DFT results

When Sr2Mg [I4/mmm, #139] is calculated with anisotropic Eliashberg theory in PBEsol, the superconducting transition temperature from anisotropic Eliashberg theory is 0.0 K.

When CaMgZr2N4 [P2/m, #10] is calculated with r2SCAN, the high-frequency relative permittivity is 8.13, the min. optical phonon freq. (Γ point) is 113 cm-1, the highest phonon frequency at Γ with the non-analytical term correction is 664 cm-1, the frequency of the softest polar mode is 113 cm-1 and the birefringence in the static limit is 3.99.

We ran r2SCAN on Lu3YOs2 [P4/mmm, #123] and found that its V/N is 22.8 Å³ per atom.

We ran r2SCAN+rVV10 on Li2AuI3 [C222, #21] and found that its V/N is 32.7 Å³ per atom.

When Ca2HfP2Br2 [R-3m] is calculated with HSE06, the theoretical energy gap is 0.54 eV.

In experiments on K2O2 (Cmce), the volume is 19.10 Å³/atom (diffraction). We ran r2SCAN on K2O2 [Cmce, #64] and found that its V/N is 18.8 Å³ per atom.

We ran r2SCAN+rVV10 on SrThBr6 [Pmma, #51] and found that its theoretical density is 5.57 g/cc, its energy relative to competing phases is 32 meV/atom and its cohesive energy is 4.26 eV atom⁻¹.

We ran r2SCAN on SrRu2O6 [P-31m, #162] and found that its theoretical density is 5.17 g/cc, its energy relative to competing phases is -48 meV/atom and its cohesive energy is 5.16 eV atom⁻¹.

We ran HSE06 on YAgO2 [P63/mmc] and found that its E_form is -2.22 eV atom⁻¹.

We ran r2SCAN+rVV10 on La5CuBi3 [P63/mcm, #193] and found that its V/N is 31.1 Å³ per atom.

When BaPbHf2S6 [Pmn21, #31] is calculated with r2SCAN, of the electrons alone, at long wavelengths, the birefringence magnitude is 0.017 and the refractive index is 2.966.

When Ir2GaGe [Fm-3m, #225] (wavelength: 800, thickness: 10) is calculated with PBEsol, the chroma in the L*a*b* color space is 3, the total solar absorptance of a smooth, flat surface is 39 %, the visible light transmittance of a film 10 nm thick is 27 %, the width of the photon-energy interval showing hyperbolic behaviour is 0.00 eV and the absolute reflectance anisotropy between polarizations at 800 nm is 0 points.

We ran r2SCAN on stannite Cu2CdSnS4 [I-42m] and found that its E_form is -0.53 eV atom⁻¹.

We ran r2SCAN+rVV10 on Ba4Sb2ICl [R-3m] and found that its V/N is 42.0 Å³ per atom.

When Ni2SbTe [P-6m2] is calculated with r2SCAN+rVV10, the width of the photon-energy interval showing hyperbolic behaviour is 0.00 eV, the chroma in the L*a*b* color space is 21, the L* colour parameter is 82, the colour coordinate a* is -3, the CIE b* is 20 and the smallest principal plasma frequency ħω_p is 5.20 eV.

We ran G0W0 from r2SCAN on layered LiRhO2 and found that its min. Eg^dir (G0W0, r2SCAN start) is 3.16 eV and its r2SCAN-based G0W0 direct–fundamental gap difference is 0.02 eV.

We ran PBE on L12 Ni3Sn and found that its lowest plasma frequency ωp along any direction is 1.56 eV, its largest principal plasma frequency is 1.56 eV, its root mean square Fermi velocity is 1.42 10⁵ m/s, its resistivity scaling figure of merit ρ0 × λ is 34.6 10⁻¹⁶ Ω m², its ρλ along the best axis is 34.6 10⁻¹⁶ Ω m² and its ρλ figure of merit along the least favorable axis is 34.6 10⁻¹⁶ Ω m².

We ran r2SCAN+rVV10 on Cs2SrH4 [I4/mmm, #139] and found that its theoretical smallest direct gap is 3.19 eV.

We ran at 0 K, r2SCAN on AgHg(CO3)F [P1] and found that its largest component of the clamped Pockels tensor is 6.37 pm/V, its clamped Pockels figure of merit n³r maximised over direction is 53.4 pm/V and its maximum clamped EO figure of merit n³r/εr (εr in the field direction) is 4.77 pm/V.

When NbMo2Al [Ama2, #40] is calculated with r2SCAN+rVV10, the highest ⁹³Nb NQR transition frequency ν_NQR is 14.87 MHz.

We ran r2SCAN+rVV10 on Cs2SnO2 [P212121, #19] and found that its V/N is 26.8 Å³ per atom.

We ran r2SCAN+rVV10 on TaNCl [Pmmn] and found that its V/N is 17.3 Å³ per atom.

We ran r2SCAN on MoGeSi [I4mm, #107] and found that its V/N is 14.2 Å³ per atom.

When TaNbO4Br2 [Pm, #6] is calculated with HSE06+D3, the theoretical energy gap is 2.56 eV.

When Th3OsIr2Sn3 [P-62m, #189] is calculated with PBEsol, the theoretical density is 13.61 g/cc and the DOS(EF) is 0.49 per eV per atom.

When YPd3Si2 [Imma, #74] is calculated with r2SCAN, the highest Γ-point phonon frequency without LO–TO splitting is 373 cm-1, the frequency of the lowest-lying optical mode is 21 cm-1 and the Y vibrational wavenumber (in phase with its own images) is 118 cm-1.

When LaRhZn2Al2 [Cmmm, #65] is calculated with PBEsol, the theoretical density is 6.65 g/cc and the DOS(EF) is 0.49 per eV per atom.

When KCaCl3 [Pm-3m] is calculated with HSE06, the theoretical energy gap is 6.14 eV.

We ran r2SCAN+rVV10 on CaSeO3 [P21/m, #11] and found that its E_form is -2.05 eV atom⁻¹.

When K4HCl2 [R-3m] is calculated with r2SCAN+rVV10, the V/N is 33.5 Å³ per atom.

We ran r2SCAN on RuZn3 [P63/mmc] and found that its theoretical density is 9.21 g/cc, its energy relative to competing phases is 39 meV/atom, its cohesive energy is 2.81 eV atom⁻¹ and its DOS(EF) is 0.39 per eV per atom.

We ran PBEsol on Sc2OsAg2 [I4/mmm] and found that its electrical resistivity at 300 K is 15.0 μΩ cm.